First-principles data

AlIn in No. 123, +4.5% uniaxial strain along [001], other dimensions held | PET-OMat-S (machine-learned potential) (remark: doubtful: it relaxed to a cell whose proportions differ from the given one's by over 8%) | lowest optical-branch frequency at the BZ center (negative for an imaginary mode): 62.29 cm-1
TiSiC2 in No. 186 | GGA-PBE | ΔHf: -0.13 eV/atom
wurtzite aluminum antimonide | GGA-PBEsol | Hill-averaged shear modulus GH: 28.02 GPa | E_VRH: 71.63 GPa | elastic stiffness coefficient c11: 95.09 GPa | elastic stiffness coefficient c12: 37.41 GPa | elastic stiffness coefficient c13: 27.30 GPa [lab value: AlSb (F-43m): Young's modulus 83 GPa (polycrystal, 298 K); AlSb (zincblende, F-43m): shear modulus 31.1 GPa (isotropic polycrystal average)]
fluorite-type germania | GGA-PBEsol | atomic volume: 9.1 A^3/atom [lab value: GeO2 (P42/mnm): volume 9.26 Å³/atom (diffraction)]
Sr5Co2RuO10 in I4/mmm | PBE+U | unit-cell parameter a: 5.218 Å | c lattice constant: 18.46 Å
NdNiP in No. 194 | GGA-PBE | unit-cell parameter a: 3.964 Å | c lattice constant: 16.18 Å
InGaPAs in P3m1, +2.25% uniaxial strain along [0001], other dimensions held | GGA-PBEsol | mean nearest-neighbour (NN) spacing: 2.453 Å | shortest center-to-vertex distance in the P coordination polyhedron: 2.393 Å | distance from P to its farthest first-shell neighbor: 2.532 Å
CdZnSc4O8 in No. 216, +4.5% shear strain between [110] and [001] | HSE06 hybrid DFT | calculated direct gap Eg,dir: 4.626 eV